Simulation summary

At the PBEsol level, UPt2Si2 (P4/nmm) shows an atomic volume of 16.9 A^3/atom. In experiments on it, the volume is 17.07 Å³/atom (diffraction).
According to r²SCAN+rVV10, CsInBr3 (Fm-3m) has a density of 4.38 g cm⁻³, an E$_{hull}$ (compound itself excluded from the hull) of 17 meV atom⁻¹ and a cohesive energy per atom of 2.99 eV per atom.
According to r2SCAN, LuAlO$_3$ (#74) has a ΔH$_f$ of -3.56 eV per atom.
At the Boltzmann equation in PET-MAD, on a structure that the potential relaxed and DFT didn't level, CaSi$_2$P$_2$F$_2$ (#156) (temperature: 300) shows an average phonon thermal conductivity at 300 K from Boltzmann transport with an ML potential of 11.66 W/m-K, a lattice thermal conductivity along the most conductive direction at 300 K from the Boltzmann transport equation with a machine-learned potential of 17.00 W/m-K, a κ$_L$ along the lowest-κ direction at 300 K (MLIP, BTE) of 0.98 W/m-K, an anisotropy factor κ$_{lat}$(max)/κ$_{lat}$(min) at T = 300 K from the BTE with MLIP force constants of 17.41, a κ$_L$,avg (300 K, isotopically pure, BTE, MLIP) of 11.84 W/m-K and a mean relative phonon linewidth at 300 K (BTE, machine-learning potential) of 5.1 %.
According to r2SCAN, MgB$_2$O$_4$ (#5) has a ΔH$_f$ of -2.67 eV per atom.
At the PBE0 level, BaPb2F6 (P3) shows a ΔH$_f$ of -2.93 eV per atom.
According to r2SCAN, GdPt (#141) has a rigidity modulus of 26 GPa and an elastic modulus of 73 GPa.
According to r2SCAN, Cu4Ni5O9 (C2/m) has a density of 6.75 g cm⁻³, an E$_{hull}$ (compound itself excluded from the hull) of 21 meV atom⁻¹ and a cohesive energy per atom of 4.54 eV per atom.
At the r²SCAN+U level, CoFe$_3$O$_6$ (#5) shows a density of 5.33 g cm⁻³.
At the r²SCAN+rVV10 level, Sr$_2$Mn$_3$As$_2$O$_2$ (#139) shows a maximum local magnetic moment of 3.84 Bohr magnetons, a μ_0M_s of 0.00 T, a magnitude of the spin polarization at the Fermi level of 0.0 % and a magnetic energy difference ΔE = E$_{other}$ − E$_{FM}$ (lowest-energy other order) of -309 meV per magnetic atom. Experimentally, it has an ordered moment of 3.5 μB (for Mn, 4 K, neutron powder diffraction).
At the r2SCAN level, ZnPt$_3$O$_6$ (#65) shows a ΔH$_f$ of -0.85 eV per atom.
At the r2SCAN level, PtSbF8 (P-1) shows an atomic volume of 14.8 A^3/atom.